First-principles data

We ran HSE06@PBE on ordered Cd0.25Mg0.75S in No. 156 and found that its computed band gap E_g is 3.18 eV. Experimentally, unstrained CuS (P63/mmc) has a volume of 17.01 Å³/atom (diffraction). When covellite CuS in P63/mmc (+2.4% uniaxial strain along [0001]) is calculated with revPBE, the average volume per atom is 18.2 Å3/atom. When In2Fe4O9 in Pbam is calculated with PBE+U, the total magnetic moment per atom is 0.00 Bohr magnetons per atom. We ran HSE06 hybrid DFT on ordered Si0.5Ge2.5N4 in No. 6 (sheared by +2.25% between the [010] and [001] axes) and found that its computed band gap E_g is 3.66 eV. We ran r2SCAN+D3(BJ) on MnC2O6 in No. 14 (AFM stacking of FM (001) layers) and found that its total magnetic moment per atom is 0.00 Bohr magnetons per atom. When AuAl (β) is measured, the formation enthalpy is -0.401 eV/atom. We ran revPBE+D3(BJ) on AuAl in R-3m and found that its formation enthalpy is -0.27 eV per atom. We ran DFT (PBEsol) on MnCoAgGe in F-43m and found that its total magnetic moment per atom is 1.04 Bohr magnetons per atom. We ran DFT (PBEsol) on HfTa2Nb3C6 in No. 8 and found that its average volume per atom is 11.2 Å3/atom. We ran DFT (PBE) on Ta4NbTiC4 in C2/m and found that its average volume per atom is 12.7 Å3/atom. We ran PET-OMAD-S (machine-learned potential) on ordered Hf0.5Ti0.5SiC2 in No. 156 ((0001) in-plane biaxial strain of +3%) and found that its strain energy is 22.52 meV/atom and its average of the two in-plane principal stresses (tension taken as positive) is 9.338 GPa. We ran DFT (PBEsol) on NiTi in No. 123 and found that its electronic density of states near the Fermi level (within about 0.2 eV) is 1.394 states/eV per atom and its ⟨v_F⟩ is 3.214 10⁵ m/s. Experiment gives Mg3P2 (Ia-3) a band gap of 1.6 eV (approximate value). When Mg3P2 (trimagnesium diphosphide) in No. 224 is calculated with HSE06 hybrid DFT, the computed minimum vertical band gap is 1.875 eV. We ran r2SCAN meta-GGA on B2 W0.5Mo0.5 (+1.5% equibiaxial strain in (001), other strain components zero) and found that its electronic density of states near the Fermi level (within about 0.2 eV) is 0.482 states/eV per atom, its strain energy is 15.19 meV/atom and its average of the two in-plane principal stresses (tension taken as positive) is 10.04 GPa. We ran DFT (PBEsol) on Ga5AlSb6 in No. 156 (remark: doubtful: the gap is so narrow that the bands may be crossed or inverted) and found that its computed band gap E_g is 0.12 eV. When CoNiC2O6 in No. 148 ((10-10) in-plane biaxial strain of +1.6%) is calculated with PET-OMat-S (machine-learned potential), the average volume per atom is 9.7 Å3/atom. We ran DFT (PBEsol) on ordered Mg0.4Zn0.6O in No. 160 (3 GPa) and found that its hole effective mass (harmonic mean over directions) is 0.806 m0. We ran SevenNet-l3i5 (machine-learned potential) on InGaAlAs3 in Cm (+0.5% uniaxial strain along [001]) and found that its average volume per atom is 25.7 Å3/atom. When ordered WS1.5Se0.5 in No. 8 (2 GPa) is calculated with PBE0@PBE, the computed minimum vertical band gap is 2.632 eV. We ran DFT (PBE) on In5AlN6 in No. 25 and found that its a is 3.479 Å, its b-axis lattice constant is 10.53 Å, its c is 4.931 Å, its crystal density is 6.301 g/cm3 and its mean nearest-neighbor separation is 2.088 Å. When CaF2 (Fm-3m) is measured, the smallest direct gap is 12.1 eV (far-UV reflectance). When fluorite calcium difluoride is calculated with GW (G0W0@PBE), the computed minimum vertical band gap is 10.97 eV. We ran DFT (PBE) on SrScCu10 in No. 191 (uniaxially strained by -1.5% along [0001]) and found that its mean strain normal to the load axis is 0.487 %. Experiment gives unstrained NaAgO (I-4m2) a volume of 17.37 Å³/atom (diffraction). We ran DFT (PBEsol) on NaAgO in F-43m (+2% biaxial strain in the (001) plane) and found that its average volume per atom is 15.0 Å3/atom. We ran r2SCAN meta-GGA on ordered Mg0.5Zn0.5O in No. 59 (uniaxially strained by +1.2% along [001]) and found that its hole effective mass (harmonic mean over directions) is 1.343 m0, its strain energy is 1.085 meV/atom and its tension-positive uniaxial stress is 3.092 GPa. We ran PET-MAD-S 1.6 (machine-learned potential) on TaNb2N3 in P3m1 and found that its average volume per atom is 13.0 Å3/atom.